We ran PET-MAD-S 1.6 (machine-learned potential) on Ba2Ag4Sn3Ge [Amm2] and found that its bulk modulus K is 51 GPa.
We ran r²SCAN+D3(BJ) on a neutral Cl vacancy (4-fold site) in RbBeCl3 [C2/m] (30-atom cell, from the pure elements) (remark: doubtful: it includes the strain energy of another functional's geometry) and found that its defect formation energy is 4.91 eV.
We ran HSE06@PBE on Sb₄S₃Se₃ [Pmc2₁] and found that its theoretical minimum direct band gap is 1.564 eV. In experiments on Sb4S3Se3 (alloy, Pnma), the band gap is 1.33 eV (nanostructure, optical absorption).
We ran HSE on a neutral vacancy on the Rh sublattice in intermetallic Rh₂CuAl₈ [C2/m] (33-atom cell) and found that its density of states within about 0.4 eV of the Fermi energy is 0.235 states/eV per atom.
We ran MACE-MPA-0+D3(BJ) (machine-learned potential) on a neutral vacancy on the Y sublattice (site 1 of 2) in sodium yttrium oxide (NaYO₂) [C2/c] (32-atom cell, from the pure elements) and found that its defect formation energy is 12.61 eV.
When the intermetallic MgYPt₂(110) surface [Fm3̄m] (9.4 Å film) is calculated with r²SCAN+SOC, the density of states within about 0.2 eV of the Fermi energy is 0.449 states/eV per atom.
When In₂PSb [Ima2] is calculated with PET-MAD-S 1.6 (machine-learned potential), the bulk modulus K is 52 GPa.
When a neutral vacancy on the Pb sublattice (next to 3 S) in ZnPb₅S₅Te [P1] (24-atom cell, from the pure elements) is calculated with HSE (remark: doubtful: it includes the strain energy of another functional's geometry), the defect formation energy is 2.53 eV.
When intermetallic Pd₆InBi₂ [P6̄2m] is calculated with MACE-MPA-0 (machine-learned potential), the average volume per atom is 18.4 Å^3/atom.
When the intermetallic Fe₂CoPd₃(101) surface [P4/mmm] (10.3 Å film) is calculated with HSE, the density of states within about 0.2 eV of the Fermi energy is 0.346 states/eV per atom, the spin polarisation near the Fermi level is -36.06 % and the maximum spin magnetic moment on a single atom is 3.528 μB.
We ran N12 on MoNi7 [Amm2] and found that its theoretical bandgap energy is 0.00 eV.
We ran GGA-PBEsol on MnCoFe3Ni3 [I4mm] and found that its average volume per atom is 10.8 Å^3/atom.
We ran GGA-PBEsol on a neutral Ga vacancy (4-fold site) in Sr2Zn4Ga3Ge [C222] (30-atom cell, from the pure elements) and found that its defect formation energy is 0.80 eV.
When Rh2AgSi [P4/mmm] is calculated with MACE-MPA-0 (machine-learned potential) (remark: without LO-TO splitting), the highest Γ-point phonon frequency is 301 1/cm.
When the intermetallic NiAu₆Cu₅(001) surface [Immm] (6.0 Å film) is calculated with PET-OMat-S (machine-learned potential), the E_surf is 1.13 J m⁻².
When MgSiPAs [I2₁2₁2₁] is calculated with HSE, the formation enthalpy is -0.45 eV atom⁻¹.
We ran r²SCAN on the (110) surface of MgMnF₄ (magnesium manganese fluoride) [C2/c] (9.2 Å film) and found that its theoretical bandgap energy is 3.47 eV.
When a neutral vacancy on the In sublattice in Ni₅InP (nickel indium phosphide) [P4/mmm] (28-atom cell, from the pure elements) is calculated with MACE-MPA-0 (machine-learned potential), the defect formation energy is 2.67 eV.
We ran r²SCAN on the intermetallic TiMo₂(0001) surface [P3̄m1] (8.3 Å film) and found that its theoretical bandgap energy is 0.00 eV.
When the (001) surface of AgCu [Cmmm] (6.9 Å film) is calculated with DFT-LDA (remark: doubtful: the k-mesh, or the interpolation on it, may be too coarse), the density of states within about 0.2 eV of the Fermi energy is 0.246 states/eV per atom.
When Np₄SO₃ [Pm3̄m] is calculated with LDA+U, the maximum spin magnetic moment on a single atom is 3.511 μB.
When the Mg₂SeTe(112̄0) surface [R3m] (10.9 Å film) is calculated with DFT-LDA (remark: doubtful: it includes the strain energy of another functional's geometry), the E_surf is 0.45 J m⁻².
When the (110) surface of ZrNH [F-43m] (5.3 Å film) is calculated with r²SCAN, the E_surf is 1.53 J m⁻².
We ran r²SCAN on the (100) surface of Pb4S3Se [Pmmn] (10.5 Å film) and found that its ionisation energy is 4.43 eV.